Computed values

Crystal  Symmetry  System  Method  Result  experiment
SrZnBi₂  I4/mmm  wavelength: 677, thickness: 10  r2SCAN, from the optical spectrum  intraband plasma frequency 4.08 eV  -
NdOsRhB2  Fdd2  -  r2SCAN  mean atomic volume 14.9 Å^3/atom  -
NaCaYF₆  P3  -  r2SCAN  ρ 4.05 g/cm³; energy relative to competing phases -6 meV/atom; atomization energy per atom 5.49 eV per atom  -
ThPd₃  Pm3̄m  -  phonons alone in PBEsol, at 300 K  electron mean free path λ (300 K) 108.0 nm  -
YCuTe₂  P2/m  -  HSE06+D3  mean atomic volume 26.3 Å^3/atom  -
Hf₃B₂C₂  R3̄m  -  r2SCAN  net spin moment 0.00 μ_B/atom  -
In₃SCl  R3c  -  HSE06  calculated direct band gap 1.29 eV  -
CaAl2Si2-type BaCd₂As₂  -  -  r2SCAN+rVV10  formation energy from the elements -0.80 eV per atom  -
V₃AlC  Pm3̄m  wavelength: 450, thickness: 10  PBEsol  minimum plasma energy over polarizations 2.86 eV; reflectivity at 450 nm 49 %; localised surface plasmon Q factor (−ε_1/ε_2) for 450 nm light 0.00; color coordinate L* 79; a* (+ red, − green) -4; CIELAB yellow-blue coordinate b* 5  -
lithium hexafluorogallate (Li₃GaF₆)  R3  -  PBEsol  mean atomic volume 9.8 Å^3/atom  Li3GaF6 (C2/c): volume 10.22 Å³/atom (293 K, diffraction)
Rb₂PbGeCl₆  Pc  -  HSE06  calculated VBM–CBM gap 3.28 eV  -
CsInSnTe₄  I4̄  -  HSE06  calculated direct band gap 1.83 eV  -
HfTa₁₅O₃₅  Amm2  -  r2SCAN  formation energy from the elements -2.95 eV per atom  -
vacancy-ordered double perovskite Rb2PdCl6  Fm-3m  -  HSE06  calculated VBM–CBM gap 2.27 eV  -
Ho₂AlGe₂  P4/mbm  -  a learned potential, at 300 K with vibrations, on a structure that the potential relaxed and DFT didn't  volume at 300 K from a machine-learned potential including vibrational effects 20.67 Å^3/atom  -
Sc(CN2)F  Pmmm  -  HSE06  calculated direct band gap 4.07 eV; ρ 2.41 g/cm³; energy relative to competing phases 20 meV/atom  -